First-principles data

formula, symmetry, functional, E_f [eV atom⁻¹], observed
PbTa2O6, Cmm2, r²SCAN, -2.7, -
CsSbCl6, "R-3m, no. 166", r²SCAN, -1.3, -
AgCr3O8, C2/m, r2SCAN+U, -1.6, -
SmTl9, "C2/m, no. 12", r²SCAN, -0.1, -
Rb3Mn2P2F, "I4/mmm, no. 139", r²SCAN, -1.2, -
LuCd2F7, "Aem2, no. 39", r²SCAN, -3.2, -
Ti2TcMn, "Fm-3m, no. 225", GGA-PBEsol, -0.3, -
Rb2BaC4, P-3m1, r²SCAN, 0.1, -
antiperovskite Ti3TlN, -, r²SCAN, -0.9, -
Li6BeSi2, "R-3m, no. 166", GGA-PBE, -0.2, -
K3CeF6, "P2_1/c, no. 14", r2SCAN+U, -3.5, -
Ca5Mn3As2F10, "Cm, no. 8", r2SCAN+U, -3.2, -
Rb2AgCuCl6, "Fm-3m, no. 225", r2SCAN+rVV10, -1.4, -
CuZn2BS4, "I-42m, no. 121", HSEsol, -0.7, -
PdCrO4, "Cmmm, no. 65", r²SCAN, -1.3, -
Nb2V4O13, "Cm, no. 8", r²SCAN, -2.7, -
Ca2AuZnGe2, "Pmc2_1, no. 26", GGA-PBE, -0.6, -
CsBiHf2O6, "Pmn2_1, no. 31", r²SCAN, -2.8, -
CsNdO2, "P6_3/mmc, no. 194", r2SCAN+rVV10, -2.8, -
ZrReOs, "Cmcm, no. 63", r²SCAN, -0.4, -
DyMo6S8 Chevrel phase, -, r²SCAN, -1.1, -
Yb4Sb2O, I4/mmm, r2SCAN+rVV10, -1.8, -
Bi2FeAlO6, "R3, no. 146", GGA-PBE, -1.6, -
monoclinic CoGe, -, r²SCAN, 0.0, -
SrMg2N2, "P-3m1, no. 164", HSE06+D3, -0.9, -
Sr3Zn5, "Fdd2, no. 43", r²SCAN, -0.2, -
Cs2CrVF6, "I4/mmm, no. 139", r²SCAN, -3.0, -
eta-MgZn2, P63/mmc, GGA-PBE, -0.1, "formation enthalpy -41.4 kJ/mol, or -0.143 eV/atom (298 K, acid solution calorimetry)"
NaPt2CrO6, P63/mcm, r2SCAN+U, -1.3, -
KCo2O4, P21/m, r2SCAN+rVV10, -1.5, -
ZrI2Br, Amm2, HSEsol, -1.3, -
RbAu3Se2, "P-3m1, no. 164", GGA-PBE, -0.5, -